MnFe6Al5, (010) film, about 12 Å thick ({110} on the underlying cubic axes), with Mg for the outermost Al by DFT (LDA) -> DOS within ~0.2 eV of E_F 1.043 states/eV per atom, spin polarisation of the electronic states near the Fermi level -0.90 %, largest atomic spin magnetic moment 1.973 Bohr magnetons
TaS2 (space group R-3m), Br substituting for S (site 2 of 2), 1 in 16 by DFT (LDA) -> DOS within ~0.4 eV of E_F 0.460 states/eV per atom
ZrS₂ (space group No. 11), (1 0 0) slab, 9.6 Å film by optB88-vdW -> E_vac − E_VBM 6.25 eV [experiment: ZrS2 (P-3m1): ionisation energy = 6.9 eV (single crystal, (001) face, photoemission threshold)]
ZrPtIn₅ (space group No. 123), Cu dopant on a Pt site (Cu_{Pt}), 1 in 4 by DFT-r2SCAN (remark: doubtful) -> substitutional energy 1.78 eV
MgCd₅Se₂Te₄ (space group No. 156), neutral Cd-site vacancy (V_{Cd}) (site 5 of 5), 36-atom cell by rev-vdW-DF2 (remark: doubtful: the moment doesn't fit the electron count, so bands are partly filled on this k-mesh) -> total magnetization of the cell 1.115 Bohr magnetons, largest atomic spin magnetic moment 0.133 Bohr magnetons
CsCuCdSe₂ (space group No. 67) by DFT-PBEsol -> Θ_D (elastic) 142.8 K
Fe₅Al₃B₂ (space group No. 127), neutral Fe-site vacancy (V_{Fe}) (4-fold site), 40-atom cell by DFT-r2SCAN (remark: doubtful) -> mean outward relaxation of the nearest neighbours around the defect -0.070 Å, maximum atomic displacement in the host lattice 0.113 Å
TaPt₄Se₇Te₃ (space group No. 156), P dopant on a Se site (P_{Se}) (site 5 of 7), 1 in 21 by BEEF-vdW -> DOS within ~0.4 eV of E_F 0.359 states/eV per atom